Within PBEsol, RbBaHgBi (F-43m) is found to have an atomic volume of 37.0 A^3/atom.

When unstrained AlSb (F-43m) is measured, the volume is 28.86 Å³/atom (diffraction). Within HSEsol, AlSb (P6<sub>3</sub>/mmc) ((0001)-plane biaxial strain: +2%) is found to have an atomic volume of 23.0 A^3/atom.